Computed values

Within PBE, HfTaCSi (R3m) (-1.2% biaxial strain parallel to (0001)) is found to have a mean atomic volume of 14.7 Å³/atom.

BaSrZrNbO₆ (P4mm) (+1.2% biaxial strain parallel to (100)) was studied in PET-OMAD-S (machine-learned potential), where its mean atomic volume equals 14.1 Å³/atom.

Within SevenNet-l3i5 (machine-learned potential), cubic BaSnO3 (Pm-3m) is found to have a mean atomic volume of 14.7 Å³/atom. Measurements on it find a volume of 13.87 Å³/atom (diffraction).

Within PBE, BaNi2As2 (C2/m) (+1% biaxial strain in the (001) plane) is found to have a mean atomic volume of 20.7 Å³/atom.

Within MACE-MPA-0 (machine-learned potential), LiAg₃Rh₂O₆ (C2/m) (+3% uniaxial strain parallel to [001]) is found to have a mean atomic volume of 13.0 Å³/atom.

Within PBEsol, Ti3Ta5C4 (P3m1) (-1% uniaxial strain along [0001]) is found to have a mean atomic volume of 13.0 Å³/atom.

Within PW91, zinc-blende GaP (F4̄3m) (+2% biaxial strain parallel to (110)) is found to have a mean atomic volume of 21.9 Å³/atom. As measured, unstrained GaP (F-43m) has a volume of 20.24 Å³/atom (diffraction).

Pb₂SrIrO₆ (Fm3̄m) was studied in LDA, where its mean atomic volume equals 14.4 Å³/atom.

Within PBE, Co₃Al (P3̄m1) (remark: not the ground state) is found to have a mean atomic volume of 11.6 Å³/atom.

SnTiN₂ (R3̄m) was studied in LDA, where its mean atomic volume equals 11.8 Å³/atom.

Within PBE, SnSiO₄ (C2) (pressure: 4.5 GPa) is found to have a mean atomic volume of 15.5 Å³/atom.

W2TiMoSe8 (Pmm2) was studied in GFN1-xTB (tight binding) (remark: doubtful: it relaxed to a cell whose proportions differ from the given one's by over 8%), where its mean atomic volume equals 19.0 Å³/atom.